intermetallic VW (Pm$\bar{3}$m), v$_\text{W}^{0}$ center, W-rich environment, 32 atoms per supercell by LDA (remark: doubtful: it includes the strain energy of another functional's geometry) => formation energy 4.17 eV
C15 YCo$_{2}$, Ta$_\text{Y}$ center, on 1 of 8 sublattice sites by r2SCAN => substitution energy E$_{sub}$ 0.78 eV
hafnium molybdenum nitride (HfMo$_{2}$N$_{3}$) (P6$_{3}$22) by PBEsol => elastic constant C$_{33}$ 778.0 GPa, elastic constant C$_{44}$ 236.7 GPa, ν$_{VRH}$ 0.268, longitudinal acoustic velocity (polycrystalline average) 7.252 km s⁻¹, transverse wave speed c$_{T}$ in a polycrystalline solid 4.081 km s⁻¹, Debye temperature from elastic wave velocities 619.6 K
niobium oxide (NbO) (Pm$\bar{3}$m) by r2SCAN => a 4.218 angstrom; vs experiment: a = 4.21 Å (vacancy-ordered rocksalt (Nb3O3))
KLiTiCrSe$_{4}$ (P2/m) by r2SCAN => net magnetic moment μ 0.50 μB per atom
Au2Zn3Sn2 (P63/mmc), neutral Au-on-Zn antisite (11-fold site), 42-atom cell, from the pure elements by HSE06 (remark: doubtful: it includes the strain energy of another functional's geometry) => formation energy -0.42 eV
intermetallic Cu$_{7}$Zn$_{2}$ (P$\bar{6}$2m), (10$\bar{1}$0) face, 18.0 Å thick film by r2SCAN (remark: doubtful) => electronic DOS in a window of about ±0.2 eV centered on the Fermi energy 0.356 states/eV per atom
Nb2TiGe2 (P4/mbm) by r2SCAN => average volume per atom 16.4 Å³/atom
In$_{2}$Al$_{2}$N$_{3}$P (P3m1), (11$\bar{2}$0) face, 5.1 Å thick film by r2SCAN+SOC => electron affinity χ 4.18 eV
β-SeO$_{2}$ (Pmc2$_{1}$), Nb$_\text{Se}$ center (site 1 of 2), on 1 of 8 sublattice sites by PBEsol+SOC => net spin magnetic moment per cell 0.997 Bohr magnetons, largest atomic spin magnetic moment 0.699 Bohr magnetons, maximum absolute site-resolved orbital moment m$_{orb}$ 0.024 Bohr magnetons
intermetallic Sr$_{2}$Pt$_{5}$Ag$_{5}$ (Pmmm), Li$_\text{Ag}$ center (12-fold site), on 1 of 10 sublattice sites by HSE06 => electronic DOS in a window of about ±0.4 eV centered on the Fermi energy 0.268 states/eV per atom
potassium silver gold sulfide (K$_{2}$AgAuS$_{2}$) (C2/m), (010) face, 12.6 Å thick film by LDA => ionization potential 4.88 eV